Calculated properties

| Formula | Space group | System | observed | Theory | Remark | Result |
|---|---|---|---|---|---|---|
| tetragonal Cu₂InMnSe₄ | #121 | Mg at the In position, substituted fraction x = 1/4 | - | r2SCAN meta-GGA | - | density of electronic states g(E) within roughly 0.4 eV on either side of the Fermi level 0.412 states/eV per atom; spin polarization ratio near the Fermi energy 62.07 %; total magnetization of the cell 15 μB; largest local spin magnetic moment μ_spin 4.207 μB |
| tetragonal CaMgP | #139 | - | - | HSEsol | - | theoretical highest occupied to lowest unoccupied eigenvalue gap 0.091 eV |
| InGa3B2As6 | Pm | P substituting for As (site 3 of 6), 1 in 12 | - | r2SCAN meta-GGA | - | unit cell dimension a 6.677 Å; lattice parameter b 3.843 Å; unit cell dimension c 9.547 Å; average distance from the dopant site to its 4 nearest neighbors 2.363 Å; ΔV/V (per-atom volumes) -1.077 % |
| monoclinic Cs₃IrF₆ | #12 | - | - | optB88-vdW | - | m_e* 0.47 m_0 |
| orthorhombic V₂SeS | #26 | - | - | SCAN | doubtful: it includes the strain energy of another functional's geometry | E_form -0.8 eV/atom |
| trigonal MgCd₂S₃ | #156 | neutral Cd-site vacancy (site 1 of 2), 24-site supercell | - | r²SCAN+D4 | - | total magnetization of the cell 2 μB; largest local spin magnetic moment μ_spin 0.382 μB |
| wurtzite CdO | - | (112̄0)-oriented surface, t_film = 14.5 Å | CdO (Fm-3m): mean surface energy 0.5 J/m² (rough surface enthalpy from heat of dissolution of powder, heat of solution calorimetry) | DFT-LDA | - | surface formation energy 1.0 J m⁻² |
| Ba2LaRuO6 | P-1 | As substituting for O (site 3 of 3), 1 in 18 | - | HSE06 hybrid DFT | not the ground state | energy of substitution 5.3 eV |
| hexagonal PdCu₃ | #194 | - | - | r2SCAN meta-GGA | - | unit cell dimension a 5.205 Å; unit cell dimension c 4.222 Å |
| hexagonal Nb₂PtGa₃ | #194 | (101̄0)-oriented surface, t_film = 4.5 Å | - | HSE06 hybrid DFT | - | work function Φ 4.1 eV |
| tetragonal BaAuIn₂Ge | #107 | Mg at the In position, substituted fraction x = 1/10 | - | GGA-PBEsol | doubtful | energy of substitution -0.2 eV |
| orthorhombic CaIrIn₄ | #51 | (001)-oriented surface, t_film = 7.4 Å | - | HSE06 hybrid DFT | - | density of electronic states g(E) within roughly 0.2 eV on either side of the Fermi level 0.808 states/eV per atom |
| B4PAsSb2 | R3m | (11-20) surface, 3.5 Å film | - | PET-MAD-S 1.6 (machine-learned potential) | - | surface formation energy 1.0 J m⁻² |
| orthorhombic LuCoH₃ | #63 | - | - | BEEF-vdW | doubtful: it includes the strain energy of another functional's geometry | E_form -0.4 eV/atom |
| tetragonal Y₄ScP₅ | #87 | - | - | r2SCAN meta-GGA | - | density of electronic states g(E) within roughly 0.4 eV on either side of the Fermi level 0.082 states/eV per atom |
| tetragonal Fe₂NiGa | #139 | - | Fe2NiGa (inverse Heusler, Hg2CuTi type, F-43m): saturation moment per atom 1.222 μB (SQUID magnetometry) | BEEF-vdW | - | net magnetization 1.1 μ_B/atom |